Calculated properties

| crystal | space group | case | method | remark | result | measured |
|---|---|---|---|---|---|---|
| ilmenite-type ZnSnO3 | R-3 | - | M05-2X | - | calculated smallest valence-to-conduction band gap at the same k-point 7.160 eV | band gap = 3.7 eV (powder, optical absorption) |
| orthorhombic In₄AlP₄Sb | Imm2 | - | HSE | - | calculated smallest valence-to-conduction band gap at the same k-point 0.993 eV | - |
| hexagonal silica | P6₃22 | -2.4% uniaxial strain along [0001] | RS-DDH | - | calculated smallest valence-to-conduction band gap at the same k-point 9.965 eV | unstrained SiO2 (P42/mnm): optical gap = 8.75 eV (single crystal, 290 K, optical absorption threshold) |
| hexagonal Fr₂ZnCdAs₂ | P-6m2 | +0.5% biaxial strain in the (0001) plane | HSEsol+SOC | doubtful: the gap is so narrow that the bands may be crossed or inverted | calculated smallest valence-to-conduction band gap at the same k-point 0.053 eV | - |
| orthorhombic CH₃Cl₃Sn | Pnma | +2.4% shear strain between [001] and [010] | HSE06+D3(BJ) | - | calculated smallest valence-to-conduction band gap at the same k-point 5.115 eV; harmonic mean of the directional hole effective masses 1.346 mₑ | - |
| orthorhombic BaCaTi₂O₆ | Pmm2 | +1.2% biaxial strain in the (100) plane | HSE | - | calculated smallest valence-to-conduction band gap at the same k-point 4.179 eV | - |
| orthorhombic indium monosulfide | Pnnm | - | HSE | - | calculated smallest valence-to-conduction band gap at the same k-point 2.472 eV; median of the optical transition energies 5.061 eV | smallest direct gap = 2.45 eV (single crystal, 290 K, electroreflectance) |
| Sr5N2Se2 | C2/m | at 8 GPa | GGA-PBEsol | - | calculated smallest valence-to-conduction band gap at the same k-point 1.296 eV | - |
| triclinic C₆H₁₂Te₂ | P-1 | - | HSEsol | - | calculated smallest valence-to-conduction band gap at the same k-point 1.814 eV | - |
| rhombohedral Sr₂AsI | R-3m | - | RS-DDH | - | calculated smallest valence-to-conduction band gap at the same k-point 2.744 eV | - |
| orthorhombic silicon monoselenide | Imma | - | LC-ωPBE | - | calculated smallest valence-to-conduction band gap at the same k-point 5.281 eV | - |
| trigonal YLuAl₂O₆ | P-3m1 | - | PBE0-1/3 | - | calculated smallest valence-to-conduction band gap at the same k-point 7.234 eV; median of the optical transition energies 13.97 eV | - |
| rhombohedral MnZrO₃ | R3c | +0.75% biaxial strain in the (0001) plane | HSE | - | calculated smallest valence-to-conduction band gap at the same k-point 4.536 eV; maximum local spin moment 4.535 Bohr magnetons | - |
| InAl3Sb2As2 | R3m | -2.25% biaxial strain in the (0001) plane | mBEEF | - | calculated smallest valence-to-conduction band gap at the same k-point 0.146 eV | - |
| triclinic C₁₆H₁₀ZnN₄O₂ | P-1 | at 6 GPa | r²SCAN+D3(BJ) | doubtful: the cell isn't fully relaxed | calculated smallest valence-to-conduction band gap at the same k-point 2.319 eV | - |
| triclinic C₄H₁₂Br₆O₄Ta₂ | P-1 | -4.5% biaxial strain in the (001) plane, other dimensions held | rVV10 | - | calculated smallest valence-to-conduction band gap at the same k-point 2.381 eV | - |
| orthorhombic C₁₃H₁₆Ru | P2₁2₁2₁ | at 4 GPa | r²SCAN+D3(BJ) | doubtful: the cell isn't fully relaxed | calculated smallest valence-to-conduction band gap at the same k-point 3.319 eV | - |
| tetragonal SrCaSe₄ | P4/nbm | on the lattice of SrCaTe4 | HSE | - | calculated smallest valence-to-conduction band gap at the same k-point 2.177 eV; median of the optical transition energies 5.834 eV | - |
| Ca5MgTe5S | Cm | -0.75% biaxial strain in the (100) plane | GW (G0W0 from r²SCAN) | - | calculated smallest valence-to-conduction band gap at the same k-point 3.627 eV | - |
| monoclinic In₅AlGa₂PAs₇ | Pm | -1.5% biaxial strain in the (100) plane | B3PW91 | - | calculated smallest valence-to-conduction band gap at the same k-point 1.081 eV | - |
| Mo3SSe5 | Cm | -1.5% biaxial strain in the (001) plane | HSE06+D3(BJ) | - | calculated smallest valence-to-conduction band gap at the same k-point 1.986 eV | - |
| cubic TlTaO₃ | Fd-3m | - | DFT-LDA | - | calculated smallest valence-to-conduction band gap at the same k-point 1.175 eV | - |
| tetragonal BaSr₃Zr₄O₁₂ | P-42m | -0.5% biaxial strain in the (001) plane | HSE | - | calculated smallest valence-to-conduction band gap at the same k-point 5.181 eV | - |
| monoclinic Ti₂NbVO₈F₂ | Cm | on the lattice of Zr2NbVO8F2 | r²SCAN | - | calculated smallest valence-to-conduction band gap at the same k-point 2.758 eV | - |
| rhombohedral RbCl₃ | R-3m | on the lattice of KCl3 | evGW@r²SCAN | - | calculated smallest valence-to-conduction band gap at the same k-point 7.399 eV | - |
| titanite-type CaGe2O5 | C2/c | at 16 GPa | r²SCAN | - | calculated smallest valence-to-conduction band gap at the same k-point 4.282 eV | - |
| orthorhombic InGa₂Al₃N₆ | Amm2 | - | HSE | - | calculated smallest valence-to-conduction band gap at the same k-point 2.805 eV | - |
| rhombohedral ScLuO₃ | R-3c | on the lattice of YLuO3 | HSE | - | calculated smallest valence-to-conduction band gap at the same k-point 4.301 eV | - |
| monoclinic C₂₆H₂₀N₂O₄S₄ | C2/c | - | HSE06+D3(BJ) | - | calculated smallest valence-to-conduction band gap at the same k-point 1.828 eV | - |
| trigonal Sn₃Pb₃Se₅Te | P3m1 | - | HSE | - | calculated smallest valence-to-conduction band gap at the same k-point 0.161 eV | - |
| C5H5ClIAs | P21/m | at 1 GPa | TASK | - | calculated smallest valence-to-conduction band gap at the same k-point 3.038 eV | - |
| tetragonal Ba₃In₂O₆ | I4/mmm | - | WC | - | calculated smallest valence-to-conduction band gap at the same k-point 1.458 eV | - |